Calculations on zinc-blende CdTe (F-43m) with GW (G0W0@r2SCAN) yield a theoretical energy band gap of 1.75 eV. Experiment gives it a band gap of 1.5 eV (sphalerite, at Γ).
With r2SCAN, we obtain for MgS2 (Pnnm, no. 58) a theoretical energy band gap of 2.32 eV.
With r2SCAN, we obtain for NaHf2S4 (P2/m, no. 10) a theoretical energy band gap of 0.00 eV.
Calculations on InGaS2 (P-1) with DD-r2SCANH with spin-orbit coupling yield a theoretical energy band gap of 2.75 eV.
Calculations on strontium azide (Fddd, no. 70) with HSE06 yield a theoretical energy band gap of 4.96 eV.
With HSE06, we obtain for LuBeF5 (P4/n, no. 85) a theoretical energy band gap of 9.82 eV.
Calculations on Sr2NiTiO6 (Fm-3m, no. 225) with HSE06 yield a theoretical energy band gap of 1.67 eV.
With r2SCAN, we obtain for BaHf(BO3)2 (R-3, no. 148) a theoretical energy band gap of 5.41 eV.
Calculations on K2CaH2I2 (I4/mmm, no. 139) with HSE06 yield a theoretical energy band gap of 4.47 eV.
Calculations on LuBi2O4I (P4/mmm, no. 123) with G0W0 with spin-orbit coupling yield a theoretical energy band gap of 2.26 eV.
With HSE06, we obtain for AuScS2 (R-3m, no. 166) a theoretical energy band gap of 2.07 eV.
With HSE06, we obtain for cadmium iodide (R-3m, no. 166) a theoretical energy band gap of 3.26 eV. Experimentally, CdI2 (phase not stated) has a band gap of 3.1 eV (bulk).
With DD-r2SCANH with spin-orbit coupling, we obtain for CsAgCl2 (P4/nmm, no. 129) a theoretical energy band gap of 5.43 eV. In the lab, CsAgCl2 (Cmcm) shows an optical gap of 4.38 eV (powder, indirect, microcrystals grown with NaCl additive (Na/Ag = 0.5), Tauc plot).
Calculations on Bi2InO4Br (P4/mmm, no. 123) with HSE06 yield a theoretical energy band gap of 2.49 eV.
Calculations on Y3C4H2 (Cmmm) with r2SCAN yield a theoretical energy band gap of 0.00 eV.
Calculations on Li2PdF6 (P-31m, no. 162) with HSE06 yield a theoretical energy band gap of 4.04 eV.
Calculations on Cs3Hg2Cl7 (I4/mmm, no. 139) with HSE06 yield a theoretical energy band gap of 1.55 eV.
Calculations on Sr2Hg2PbBi (P3m1, no. 156) with HSE06 yield a theoretical energy band gap of 0.00 eV.
Calculations on RbCrSnSe4 (Pm) with HSE06 yield a theoretical energy band gap of 1.13 eV.
With HSE06, we obtain for Rb3Nb3O6(BO3)2 (P31m, no. 157) a theoretical energy band gap of 4.06 eV.
Calculations on Ga2GeO5 (P-1, no. 2) with an optimally tuned hybrid with spin-orbit coupling yield a theoretical energy band gap of 5.62 eV.
Calculations on KSeO2Cl (P21/m) with HSE06 yield a theoretical energy band gap of 2.85 eV.
Calculations on AgMoO3 (Pm-3m) with PBEsol yield a theoretical energy band gap of 0.00 eV.
With HSE06, we obtain for LiSrN (P42/mmc, no. 131) a theoretical energy band gap of 1.15 eV.
Calculations on K2ZrSe3 (C2/m, no. 12) with HSE06 yield a theoretical energy band gap of 2.33 eV.
Calculations on Na2Zn5Sc2S9 (P3m1, no. 156) with HSE06 yield a theoretical energy band gap of 2.71 eV.
Calculations on K4AgCl5 (I4, no. 79) with HSE06 yield a theoretical energy band gap of 4.67 eV.
With r2SCAN, we obtain for Pd6In2B (Fm-3m, no. 225) a theoretical energy band gap of 0.00 eV.
With GW (G0W0@r2SCAN), we obtain for ordered Hf0.5Ti0.5O2 (I-4m2, no. 119) a theoretical energy band gap of 3.97 eV. In experiments on Hf0.5Ti0.5O2 (orthorhombic, Pbcn), the optical gap is 3.42 eV (film, as deposited, indirect allowed transition, XPS Hf:Ti 0.48:0.52, optical absorption).
With DD-r2SCANH with spin-orbit coupling, we obtain for β-strontium imide a theoretical energy band gap of 3.97 eV.
With HSE06, we obtain for Na2PdC2 (P-3m1, no. 164) a theoretical energy band gap of 1.50 eV. In the lab, it shows a smallest direct gap of 2.09 eV (powder, diffuse reflectance).
With r2SCAN+rVV10, we obtain for Al2CTe (I-42d, no. 122) a theoretical energy band gap of 1.04 eV.